Simulation summary

| crystal | symmetry | case | experiment | functional | volume [Å^3/atom] |
|---|---|---|---|---|---|
| Hf$_4$N$_5$ | I4/m, no. 87 | - | - | r²SCAN | 12.6 |
| Tl$_4$GeTe$_3$ | Cc, no. 9 | - | - | r2SCAN+rVV10 | 31.8 |
| Han purple (BaCuSi$_2$O$_6$) | I4/mmm, no. 139 | - | BaCuSi2O6 (I41/acd): volume = 13.86 Å³/atom (diffraction) | r²SCAN | 13.9 |
| CrScO$_4$ | I4$_1$/amd, no. 141 | - | - | r2SCAN+U | 11.6 |
| CoLa$_2$RaO$_5$ | Immm, no. 71 | - | - | r2SCAN+U | 15.9 |
| manganous oxide (MnO) | P6$_3$/mmc, no. 194 | - | MnO (Fm-3m): volume = 10.97 Å³/atom (diffraction) | r2SCAN+U+rVV10 | 10.9 |
| Hf2V4H11 | R3 | - | - | r²SCAN | 7.0 |
| BiRhSm | P$\bar{6}$2m, no. 189 | - | - | r²SCAN | 22.9 |
| GdLiRb$_2$Cl$_6$ | Fm$\bar{3}$m, no. 225 | - | - | GGA-PBE | 29.1 |
| tetragonal gold beryllium nitride (AuBe<sub>2</sub>N) | I-42d | - | - | r²SCAN | 11.5 |
| FeBa$_2$O$_4$ | P2$_1$/c, no. 14 | - | - | r²SCAN | 16.9 |
| InZnLi$_3$Si$_2$ | P6$_3$mc, no. 186 | - | - | r2SCAN+rVV10 | 17.6 |
| CsNbB2O6 | Pmn21 | - | volume = 14.58 Å³/atom (diffraction) | r2SCAN+rVV10 | 14.5 |
| orthorhombic LaTiO3 | Pnma | no spin | LaTiO3 (Pnma): volume = 12.52 Å³/atom (diffraction) | GGA-PBE | 12.5 |
| barium vanadium trisulfide (BaVS$_3$) | Cmmm, no. 65 | - | BaVS3 (P63/mmc): volume = 21.97 Å³/atom (diffraction) | GGA-PBE | 21.7 |
| AuCs$_3$S$_2$ | R$\bar{3}$c, no. 167 | - | - | r²SCAN | 40.6 |
| MoPdBa$_2$O$_6$ | Fm$\bar{3}$m, no. 225 | - | - | GGA-PBE | 14.3 |
| Au$_3$K$_3$As$_2$ | R$\bar{3}$m, no. 166 | - | - | r2SCAN+rVV10 | 26.8 |
| FePbAs | Pmma | - | - | r²SCAN | 21.8 |
| Ti7Rh | C2/m | - | - | GGA-PBE | 16.6 |
| Mg3N2 | Pn-3m | - | - | HSE | 12.5 |
| Ca3Al2Te2O12 | P1 | - | - | r²SCAN | 11.2 |
| Ca3B2N4 | Immm | - | - | r2SCANh | 13.6 |
| BeB$_2$CN$_4$ | I$\bar{4}$, no. 82 | - | - | r²SCAN | 6.0 |
| rhombohedral calcium hexafluorosilicate | R-3 | - | - | HSE | 15.1 |
| Mn$_3$Pr$_4$GeO$_{12}$ | P2$_1$, no. 4 | - | - | r2SCAN+U | 12.2 |
| PtMgO$_3$ | R$\bar{3}$, no. 148 | - | - | r2SCAN+rVV10 | 10.7 |
| Al$_3$Ti$_2$Zr$_2$ | P6/mmm, no. 191 | treated as non-magnetic | - | r²SCAN | 18.1 |
| CuLi$_2$P | P6$_3$/mmc, no. 194 | - | volume = 13.67 Å³/atom (150 K, diffraction) | GGA-PBE | 13.6 |
| RuHoB$_2$ | Pnma, no. 62 | - | - | GGA-PBE | 12.4 |
| HfMnCsAsS$_2$ | Cmcm, no. 63 | - | - | r²SCAN | 26.1 |
| Tl$_2$Gd$_6$BN | Fm$\bar{3}$m, no. 225 | - | - | r²SCAN | 24.9 |